* L12 TiAl3 (space group Pm-3m): r2SCAN bulk elastic modulus 116 GPa [measured: TiAl3 (I4/mmm): bulk modulus = 97 GPa (ultrasonic pulse echo)]
* Hf₂As₃ (space group P4/nmm, tetragonal): r²SCAN+rVV10 shear elastic modulus 66 GPa, Young's modulus 160 GPa
* Be4Al (space group I4/m): r2SCAN crystal density 2.12 g/cm3, energy above the lowest-energy combination of other phases 268 meV atom⁻¹, crystal binding energy relative to isolated atoms 3.49 eV atom⁻¹, total DOS at the Fermi energy 0.29 per eV per atom
* BiRuO4 (space group P21/c): r²SCAN+U maximum magnetic moment on an individual atom 1.42 μ_B, saturation magnetization 0.00 T, E(lowest non-FM order) − E(FM) -115 meV per magnetic atom